Task: estimate the DFT (PBEsol) result for CsNa2SbSe3S (Cm).
Answer: formation enthalpy -0.78 eV/atom

Task: estimate the DFT (r2SCAN) result for AgAuSn8 (C222) (-2% biaxial strain in the (100) plane).
Answer: cell length a 6.646 Å, cell length b 11.91 Å, lattice constant c 6.382 Å, calculated density 8.248 g/cm3, ⟨d_NN⟩ 2.884 Å and shortest Au nearest-neighbour distance 2.878 Å

Q: What does hybrid DFT (HSE06) give for NiPtAl₄ (P4/mmm, tetragonal)?
A: The V/N is 16.1 A^3/atom.

Task: estimate the HSE06+D3(BJ) result for AcF₂I (P3̄m1, trigonal) (uniaxial strain ∥ [11̄00]: -2.4%, transverse dimensions constant).
Answer: computed lowest direct band-gap energy E_dir 5.212 eV, strain energy 5.078 meV/atom and axial stress under uniaxial loading (tensile positive) -3.004 GPa

Task: estimate the DFT (r2SCAN) result for CaZnF₅ (C2/c, monoclinic).
Answer: V/N 14.2 A^3/atom

Task: estimate the DFT (r2SCAN) result for Ni₃Sn (I4/mmm, tetragonal) (under biaxial strain of -3% in the (110) plane, other dimensions fixed).
Answer: ⟨d_NN⟩ 2.527 Å, shortest Sn nearest-neighbour distance 2.527 Å and largest Sn–ligand distance in the first coordination shell 2.668 Å

Q: What does hybrid DFT (HSE06) give for Pd₄InGaAl₄ (C2/m, monoclinic) (at a pressure of 9 GPa)?
A: The computed bandgap energy is 0.00 eV.

Task: estimate the MN12-SX result for Li₆S₂Se (I4/mmm, tetragonal).
Answer: computed bandgap energy 3.97 eV

Task: estimate the MACE-MPA-0 (machine-learned potential) result for ScAg₅ (P4/mmm, tetragonal) (remark: without LO-TO splitting).
Answer: highest phonon wavenumber at q = 0 (without LO–TO splitting) 174 cm^-1

Q: What does MACE-MPA-0 (machine-learned potential) give for K2NiF4-type Rb₂MgF₄ (I4/mmm, tetragonal) (uniaxial [100] strain of +1%)?
A: The strain energy is 0.315 meV/atom and the axial stress under uniaxial loading (tensile positive) is 0.581 GPa.

Q: What does DFT (LDA) give for ilmenite-type calcium metaplumbate?
A: The conduction-band effective mass is 0.34 m₀.

Task: estimate the HISS result for InGaSe₃ (P2₁/m, monoclinic).
Answer: computed bandgap energy 1.46 eV

As measured, unstrained NaO3 (Imm2) has a volume of 13.33 Å³/atom (diffraction).
Q: What does DFT (r2SCAN) give for sodium ozonide (P2₁, monoclinic) (uniaxial [001] strain of +0.5%)?
A: The V/N is 13.0 A^3/atom.

Task: estimate the AM05 result for Ta₂Nb₂Fe (I4/mmm, tetragonal).
Answer: electronic DOS in a window of about ±0.4 eV centered on the Fermi energy 0.869 states/eV per atom, spin polarization near E_F 3.57 % and largest atomic spin magnetic moment 0.900 Bohr magnetons

Task: estimate the DFT (PBEsol) result for TlNbO₄ (P2/c, monoclinic).
Answer: G_VRH 46.62 GPa, Young's modulus E in the Hill approximation 126.2 GPa, Poisson's ratio (Voigt–Reuss–Hill average) 0.353, longitudinal wave velocity of the polycrystalline aggregate 5.122 km s⁻¹ and aggregate shear-wave velocity V_S 2.440 km s⁻¹

Task: estimate the HISS result for Ti₂Nb₂Ru (R3̄m, rhombohedral).
Answer: electronic DOS in a window of about ±0.4 eV centered on the Fermi energy 0.719 states/eV per atom, G_VRH 48.54 GPa, Young's modulus E in the Hill approximation 133.4 GPa, C11 240.6 GPa, C12 98.77 GPa and C13 186.7 GPa

Task: estimate the hybrid DFT (HSE06) result for K2PbHfTe4 (P2/m) (at 1.5 GPa).
Answer: computed bandgap energy 0.79 eV

Q: What does optB88-vdW give for ZnLa₂ (C2/c, monoclinic)?
A: The electronic DOS in a window of about ±0.2 eV centered on the Fermi energy is 1.139 states/eV per atom.

Q: What does DFT (PBEsol) give for CaGeF₆ (Fm3̄m, cubic)?
A: The G_VRH is 26.06 GPa, the Young's modulus E in the Hill approximation is 68.70 GPa, the C11 is 162.7 GPa, the C12 is 13.15 GPa and the C44 is 10.45 GPa.

When unstrained SiO2 (rutile (stishovite), P42/mnm) is measured, the highest zone-centre phonon is 967 cm⁻¹ (Raman scattering).
Q: What does DFT (r2SCAN) give for silicon(IV) oxide (C2, monoclinic) (-1.6% (010) biaxial strain) (remark: without LO-TO splitting)?
A: The highest phonon wavenumber at q = 0 (without LO–TO splitting) is 1224 cm^-1.

Task: estimate the DFT (r2SCAN) result for HgZnSeS (Cc, monoclinic) (remark: without LO-TO splitting).
Answer: highest phonon wavenumber at q = 0 (without LO–TO splitting) 305 cm^-1

Q: What does r2SCAN+SOC give for BaRuCoAs2 (I-4m2)?
A: The computed bandgap energy is 0.00 eV.

Task: estimate the hybrid DFT (HSE06) result for BaAg2Sb4 (Fddd) (remark: doubtful: it relaxed to a cell whose proportions differ from the given one's by over 8%).
Answer: formation enthalpy -0.26 eV/atom

In experiments on unstrained GaS (layered hexagonal, P63/mmc), the highest zone-centre phonon is 359 cm⁻¹ (Raman spectroscopy).
Task: estimate the r2SCAN+D3(BJ) result for beta-gallium monosulfide (uniaxial [0001] strain of +2.25%) (remark: without LO-TO splitting).
Answer: highest phonon wavenumber at q = 0 (without LO–TO splitting) 369 cm^-1